- In₃GaN₄ in P6₃mc, #186, biaxially strained by +2% in the (101̄0) plane, cell otherwise fixed: GFN1-xTB (tight binding) E_strained − E_unstrained 7.367 meV/atom, ⟨σ_∥⟩ (tension positive) 3.521 GPa
- GaScN2 in P3m1: SCAN theoretical band gap 2.5 eV
- ZnSiN2 in P3m1: rVV10 electron effective mass m* 0.22 m₀
- Fe₆PtMn in P4/mmm, #123: DFT (PBEsol) magnetization M 2.0 μB per atom
- In₃AlN₃Sb in Pmm2, #25: r2SCAN+rVV10 DOS within ~0.2 eV of E_F 0.118 states/eV per atom
- IrPtGeSi in Pm, #6, ε_biax = +3% in the (001) plane: DFT (PBE) d_max from Si to its first coordination shell 2.996 Å, out-of-plane strain normal to (001) -2.863 %
- PbSnSe₃ in R3m, #160: DFT (PBE) (remark: doubtful: it includes the strain energy of another functional's geometry) E_form -0.3 eV per atom
- ScGa3C in Pm-3m: DFT (PBEsol) E_form 0.5 eV per atom
- AuCuPd in P2/m, #10, shear strain of +1.2% between the [100] and [010] directions: DFT (PBEsol) theoretical band gap 0.0 eV
- yttrium trihydride in Fm3̄m, #225, biaxially strained by +2.4% in the (001) plane, cell otherwise fixed: AM05 E_strained − E_unstrained 5.458 meV/atom, ⟨σ_∥⟩ (tension positive) 4.265 GPa
- cubic Li3Bi in Fm-3m, -1.2% biaxial strain in the (001) plane: DFT (PBE) theoretical direct gap E_g,dir 1.139 eV
- Cd₃F₂Br₂Cl₂ in Fmmm, #69, +1% strain along the [001] axis, no transverse cell relaxation: DFT (PBE) theoretical band gap 2.1 eV
- FeCoB₂ in P2₁/m, #11, ε_[001] = +4.5%, uniaxial: MACE-MPA-0 (machine-learned potential) cell volume per atom 8 Å^3/atom
- HfW2TiO8 in Pmmm: r2SCAN meta-GGA E_form -2.7 eV per atom
- InGa₂As₃ in I4̄m2, #119: GFN1-xTB (tight binding) cell volume per atom 25 Å^3/atom
- AuCuGa2O4 in P-6m2, at 9 GPa: r2SCAN meta-GGA cell volume per atom 11 Å^3/atom
- GeBi₄Te₇ in P3̄m1, #164, at 1 gigapascals: r2SCAN meta-GGA theoretical band gap 0.6 eV; vs measured: GeBi4Te7 (P-3m1) at ambient pressure: band gap = 0.21 eV (electrical resistivity)
- Ba₃RuMn₂O₉ in R3m, #160: DFT (PBEsol) E_form -2.2 eV per atom
- HfTiMo₂Si₈ in Pm, #6, biaxially strained by +1.6% in the (100) plane, cell otherwise fixed: r2SCAN meta-GGA DOS within ~0.4 eV of E_F 0.379 states/eV per atom, E_strained − E_unstrained 7.901 meV/atom, ⟨σ_∥⟩ (tension positive) 5.168 GPa
- MgAg₂SiS₄ in Pmn2₁, #31: DFT (PBE) E_form -0.7 eV per atom
- GeTaCSn in P3m1, #156: DFT (PBEsol) DOS within ~0.2 eV of E_F 0.500 states/eV per atom, average band velocity magnitude at E_F 4.435 10⁵ m/s
- GaB₂As₂Sb in P3m1, #156: r2SCAN meta-GGA bulk elastic modulus 97 GPa
- B6Sb in R-3m: MACE-MPA-0 (machine-learned potential) minimum optical phonon frequency ω_min at the Γ point (imaginary modes negative) 140.9 1/cm
- GeSSe in P3m1, #156: PET-OMat-S+D3(BJ) (machine-learned potential) cell volume per atom 21 Å^3/atom
- HfTi2VS8 in Pmmm: DFT (PBE) E_form -1.1 eV per atom
- Ca₈Rh₂Co₃ in Pm3̄m, #221: DFT (PBE) max. atomic spin moment m_s 0.000 Bohr magnetons
- Ti₃AlN₄ in R3̄m, #166: DFT (PBEsol) bulk elastic modulus 286 GPa
- dicopper oxide in Pn3̄m, #224, ε_[110] = +1%, uniaxial: MACE-MPA-0 (machine-learned potential) cell volume per atom 13 Å^3/atom; vs measured: unstrained Cu2O (Pn-3m): volume = 12.96 Å³/atom (diffraction)
- GaAlNP in Pmm2, #25, ε_[100] = -0.75%, uniaxial: PET-OMAD-S (machine-learned potential) E_strained − E_unstrained 0.503 meV/atom, uniaxial stress (tension positive) -1.313 GPa
- Sr₂TeSeO₆ in Pm, #6: r2SCAN meta-GGA theoretical direct gap E_g,dir 3.042 eV
- hcp metallic rhodium in P6₃/mmc, #194, at 6 gigapascals: DFT-LDA minimum optical phonon frequency ω_min at the Γ point (imaginary modes negative) 165.2 1/cm
- indium monoselenide in Pnnm, #58, fixed InS cell: HSE06@PBE theoretical band gap 1.4 eV; vs measured: unstrained InSe (phase not stated): band gap = 1.25 eV